Simulation summary

Task: estimate the TM result for MoWB (space group Cmcm) (on the lattice of NbWB).
Answer: average DOS within approximately ±0.2 eV of the Fermi level 0.438 states/eV per atom

Task: estimate the vdW-DF-C09 result for tetragonal ordered Al3Mo0.5W0.5Co2 (space group I4/mmm).
Answer: average DOS within approximately ±0.4 eV of the Fermi level 0.659 states/eV per atom, spin polarization P close to the Fermi level 0.88 % and maximum atom-resolved spin moment 0.030 μB

Task: estimate the DFT-LDA result for rhombohedral CuInSe2 (space group R3m).
Answer: lowest ω_opt(Γ) (< 0 if imaginary) 35.49 cm⁻¹

Task: estimate the GGA-PBEsol result for tetragonal CuRh2Zn (space group I-4m2).
Answer: c12 186.1 GPa, c13 182.9 GPa, c33 264.4 GPa, c44 100.7 GPa, maximum atom-resolved spin moment 0.203 μB and ħω_p,c 3.181 eV

Task: estimate the r²SCAN+D3(BJ) result for orthorhombic Ta2NbVS8 (space group Pmm2).
Answer: magnetic moment 0.29 μB per atom

Q: What does BEEF-vdW give for L12-ordered CrPt3 (biaxially strained by -1.5% in the (001) plane)?
A: The magnetic moment is 0.69 μB per atom.
As measured, CrPt3 (Pm-3m) has a net moment of 0.63 μB/atom (from the magnetisation, on an annealed alloy).

Task: estimate the GGA-PBEsol result for tetragonal CaMgAu2Si (space group I-4m2).
Answer: B0 81 GPa

Q: What does GGA-PBEsol give for tetragonal SrZn2MgGa (space group I4mm)?
A: The heat of formation is -0.19 eV/atom.

Q: What does GW (G0W0 from r²SCAN) give for tetragonal KAlTe2 (space group I4/mcm)?
A: The computed band gap is 3.02 eV.

Task: estimate the GGA-PBEsol result for tetragonal Zr2TiAu (space group P4/mmm) ((100) plane strained biaxially by +1.6%, remaining dimensions unchanged).
Answer: average DOS within approximately ±0.2 eV of the Fermi level 0.911 states/eV per atom, average vF 2.493 10⁵ m/s, strain energy 8.399 meV/atom and mean in-plane stress (negative in compression) 4.199 GPa

Q: What does LDA+SOC give for tetragonal MgIrZn2 (space group P4/mmm)?
A: The average DOS within approximately ±0.2 eV of the Fermi level is 0.408 states/eV per atom and the average vF is 6.270 10⁵ m/s.

Task: estimate the OFR2 result for hexagonal Ru3Rh (space group P63/mmc).
Answer: average DOS within approximately ±0.2 eV of the Fermi level 0.884 states/eV per atom